DFT results

With MACE-MPA-0 (machine-learned potential), we obtain for Ca₂CoPt₃ (#166) (remark: not the ground state) an energy of formation of -0.73 eV/atom. With v2-sregTM, we obtain for CrV₂MoN₄ (#164) (P-3m1 order with 18% unlike pairs) a density of states within about 0.4 eV of the Fermi level of 0.377 states/eV per atom. Calculations on CaSn₂Se₃ (#164) with DFT (r2SCAN) yield an energy of formation of -1.01 eV/atom. Calculations on Fe₂Se₃ (#148) (no spin) with hybrid DFT (HSE06) yield a calculated band gap of 0.00 eV. Calculations on Hf2Pt2GaBi (Cm) with hybrid DFT (HSE06) yield a calculated band gap of 1.18 eV. Calculations on Pt₃Mn₄ (#146) (at 15 GPa) with HSE12s (remark: not the ground state) yield a calculated band gap of 0.00 eV. With hybrid DFT (HSE06), we obtain for In₄AsP₃S₈Se₈ (#5) a calculated smallest direct gap of 2.602 eV. Calculations on Ga₄AlBAs₆ (#156) (-2% biaxial strain in the (11-20) plane) with hybrid DFT (HSE06) yield a calculated band gap of 0.65 eV. With DFT (LDA), we obtain for 1T-NbSe2 (P-3m1) (+2.4% uniaxial strain along [1-100], other dimensions held) a density of states within about 0.2 eV of the Fermi level of 0.657 states/eV per atom and a mean Fermi velocity of 4.116 10⁵ m/s. With PET-OMAD-S (machine-learned potential), we obtain for m-HfO₂ (-1.5% biaxial strain in the (001) plane) a volume of 11.2 Å³/atom. Experiment gives unstrained HfO2 (P21/c) a volume of 11.53 Å³/atom (diffraction). Calculations on pyrite-type ZnO₂ (+1% uniaxial strain along [110]) with HSE06+BSE yield a binding energy of the lowest direct exciton of 1.316 eV, an energy of the lowest bright exciton of 3.197 eV, a reflectance at 589 nm of 10.31 % and a refractive index at 589 nm of 1.946. Calculations on ZrMoSi (#139) with DFT-PBEsol yield an energy of formation of -0.70 eV/atom. Calculations on Ba₃Sc₂Bi₄ (#12) (-1.5% biaxial strain in the (100) plane) with WC yield a mean electron mass of 1.78 m_e. Calculations on Mg₂SnSiN₄ (#82) (-4.5% biaxial strain in the (001) plane, other dimensions held) with DFT-PBEsol yield a calculated band gap of 2.63 eV. With QSGW, we obtain for PbAl₂ZrO₆ (#155) a calculated smallest direct gap of 5.158 eV. Calculations on TeAsCl (P3m1) with PBEsol+D3(BJ) yield a mean electron mass of 0.17 m_e. Calculations on SnAu₂SbBi₂ (#8) (at 1 GPa) with HISS+SOC (remark: doubtful: the k-mesh, or the interpolation on it, may be too coarse) yield a density of states within about 0.2 eV of the Fermi level of 0.278 states/eV per atom. With HISS, we obtain for Fe₂PtB₂ (#127) (on the lattice of Fe2NiB2) a density of states within about 0.2 eV of the Fermi level of 0.227 states/eV per atom, a spin polarisation near the Fermi level of -11.85 % and a largest spin moment on one atom of 2.644 μB. Calculations on C₆H₁₂N₂O₄Sn (#15) with DFT-PBEsol (remark: doubtful) yield a hole mass (harmonic mean over directions) of 4.489 m_e. With SOGGA, we obtain for MoW₅Ir₄Ni₂ (#8) (+1.2% biaxial strain in the (001) plane) a calculated band gap of 0.00 eV. With TM, we obtain for MgAg₂SiS₂TeSe (#9) a hole mass (harmonic mean over directions) of 0.699 m_e. With PET-MAD-S 1.6 (machine-learned potential), we obtain for Ba₃LiMg₄ (#123) (remark: without LO-TO splitting) a top optical phonon of 239 cm-1. Calculations on CrMoIr₂ (#10) with PBEsol+DMFT yield a calculated band gap of 0.00 eV. With DFT (r2SCAN), we obtain for Cu4InGaAl2S8 (Amm2) a mean electron mass of 0.22 m_e.